First-principles data

We ran PET-MAD-S 1.6+D3(BJ) (machine-learned potential) on orthorhombic BeHg3Se2Te2 [Cmm2, no. 35] and found that its wavenumber of the lowest-lying optical phonon at the Brillouin zone centre (negative if imaginary) is 10.98 cm⁻¹. We ran r2SCAN on tetragonal Hf2LaNaO6 [P4/mmm, no. 123] and found that its mean atomic volume is 13.5 Å3/atom. We ran MACE-MPA-0 (machine-learned potential) on MoFe2B4 [Immm] and found that its mean atomic volume is 8.2 Å3/atom. In the lab, it shows a volume of 8.47 Å³/atom (diffraction). We ran r2SCAN on monoclinic GaVO4 (gallium vanadate) [P2/c, no. 13] and found that its ΔEf is -2.33 eV atom⁻¹. When tetragonal Ge2Ru [P4/mmm, no. 123] is calculated with PBEsol, the mean atomic volume is 15.9 Å3/atom. We ran r2SCAN+rVV10 on triclinic C2N2Se2Sn [P-1, no. 2] and found that its theoretical smallest direct gap is 2.410 eV. We ran PBEsol+DMFT on tetragonal FeIn3Ir4 [P4/mmm, no. 123] (+2.4% (001) biaxial strain) and found that its max. long-lived d moment (PM state) is 2.925 μB and its largest instantaneous d-shell magnetic moment is 3.057 μB. We ran LDA on monoclinic ReSe4Sn [P2/m, no. 10] and found that its total magnetic moment per atom is 0.06 μB per atom. We ran PBEsol on rhombohedral ordered Mg0.5Zn0.5Se [R3m, no. 160] and found that its wavenumber of the lowest-lying optical phonon at the Brillouin zone centre (negative if imaginary) is 37.84 cm⁻¹. When tetragonal FeInNV2 [P4/mmm, no. 123] (fixed FeCo2InN cell) is calculated with PET-OMat-S (machine-learned potential), the elastic stiffness c44 is 121.0 GPa, the Poisson's ratio νH in the Hill approximation is 0.321, the longitudinal sound speed in the polycrystalline material is 6.986 km/s, the transverse sound velocity vt of the polycrystalline aggregate is 3.587 km/s and the Debye temperature from elastic constants is 530.8 K. When trigonal HgTe (mercury telluride) [P-3m1, no. 164] is calculated with LDA, the mean atomic volume is 30.3 Å3/atom. Measurements on HgTe (F-43m) find a volume of 33.85 Å³/atom (diffraction). We ran MS-B86bl on GdNbSe4 [C2/c] (remark: doubtful: it includes the strain energy of another functional's geometry) and found that its ΔEf is -1.04 eV atom⁻¹.